First-principles data

Q: What does r²SCAN give for La₄PdIn (space group F-43m)?
A: The N(EF) is 0.96 per eV per atom.

Q: What does r²SCAN give for Sc3Ga (space group P63/mmc)?
A: The compression modulus is 70 GPa.

Task: estimate the r²SCAN result for NpMn₂Si₂ (space group I4/mmm).
Answer: imaginary part of the interband dielectric function at 3 eV 12 and imaginary part of the interband dielectric function at 5 eV 8.7

Q: What does r²SCAN give for Y3Rh5Si2 (space group P4/mbm)?
A: The ħω_p is 3.90 eV, the root-mean-square Fermi velocity is 6.22 ×10⁵ m/s, the ρλ is 20.8 ×10⁻¹⁶ Ω m², the minimum unscreened plasma frequency is 1.74 eV, the ωp,max is 6.29 eV and the product of resistivity and electron mean free path along the most favourable axis is 8.41 ×10⁻¹⁶ Ω m².

Q: What does r²SCAN+rVV10 give for MnThTe₃ (space group Cmcm)?
A: The DOS effective mass md* of the conduction band is 1.4 m_e, the effective density of states at the conduction band edge at 300 K is 4.1e+19 cm^-3, the spacing of the two lowest conduction bands in the spin channel of the CBM is 0.38 eV, the effective mass (holes) is 0.34 m_e, the m*_DOS,h is 0.37 m_e and the valence-band effective DOS at 300 K is 5.7e+18 cm^-3.

Q: What does r²SCAN+rVV10 give for Rb₂P₃ (space group Fmmm)?
A: The C11 is 32.4 GPa, the C12 is 17.7 GPa, the C13 is 9.4 GPa, the C22 is 37.4 GPa, the C23 is 11.3 GPa and the C33 is 30.9 GPa.

Task: estimate the r²SCAN result for Cr₃IrN (space group Pm-3m).
Answer: chromium electric field gradient (Vzz) -4.53 ×10²¹ V/m², electric field gradient asymmetry η at the chromium nucleus 0.00, Cr NQCC (absolute value) 16.4 MHz, highest nuclear quadrupole resonance frequency of chromium 8.21 MHz, nitrogen electric field gradient (Vzz) -1.19 ×10²¹ V/m² and electric field gradient asymmetry η at the nitrogen nucleus 0.00

Q: What does r²SCAN give for YbCoGe₂ (space group Cmcm)?
A: The ħω_p (intraband, unscreened) is 4.04 eV, the lowest unscreened intraband plasma energy over electric-field directions is 3.15 eV, the lowest-energy plasmon is 16.45 eV, the quasi-static Q_LSPR (−ε1/ε2) at 633 nm is 0.19, the solar absorptivity of the opaque material is 45 % and the luminous transmittance of a 10 nm thick film is 43 %.

Task: estimate the r²SCAN result for Na6GaF12 (space group R-3).
Answer: magnetization M 0.16 μB per atom

Q: What does r²SCAN give for D019 TiAl₃?
A: The modulus of rigidity is 76.3 GPa, the E-modulus is 187 GPa, the Poisson's ratio σ is 0.23, the density ρ is 3.43 g/cm^3, the bulk modulus of elasticity is 113 GPa and the universal anisotropy index (5G_V/GR + KV/KR − 6) is 0.03.
Experimentally, TiAl3 (tI8, I4/mmm) has a shear modulus of 93 GPa (polycrystal, average of single-crystal constants) and a bulk modulus of 105.6 GPa (polycrystal, average of single-crystal constants). Experimentally, TiAl3 (I4/mmm) has a Young's modulus of 215 GPa, a Poisson's ratio of 0.196 (ultrasonic pulse echo) and a density of 3.3 g/cm³.

Task: estimate the r²SCAN+rVV10 shifted to the HSE06 gap result for C₁₂H₂₄MgO₂ (space group P-1).
Answer: long-wavelength refractive index 1.62, high-frequency dielectric constant 2.64, n(589 nm) 1.64, birefringence Δn at long wavelengths 0.037, optical anisotropy Δn (589 nm) 0.041 and V-number 48

Task: estimate the r²SCAN+rVV10 result for CsLa₂AgS₄ (space group Cmcm).
Answer: occupied La 4f band center relative to the valence band maximum -1.28 eV, sulfur 3p occupation number per atom 4.9 and occupied S 3p band center relative to the valence band maximum -1.91 eV

Q: What does r²SCAN shifted to the HSE06 gap give for Li₃US₄ (space group P2/c)?
A: The RI at 589 nm (vibration direction 5° from a) is 2.51, the refractive index n along [010] at λ = 589 nm is 2.64 and the refractive index at 589 nm for light polarized nearly perpendicular to the ab plane is 2.68.

Q: What does r²SCAN+U give for Sr₂YAgCu₂O₇ (space group Ima2)?
A: The volume per atom is 13.1 Å³ per atom.

Q: What does HSE06 give for Ba₂CeUO₆ (space group I4/m)?
A: The maximum absolute local magnetic moment on Ce (atomic-sphere integration) is 0.93 Bohr magnetons and the maximum absolute local magnetic moment on U (atomic-sphere integration) is 0.88 Bohr magnetons.

Task: estimate the r²SCAN result for Fr₂In(IO₃)₆ (space group R-3).
Answer: magnetization M 0.04 μB per atom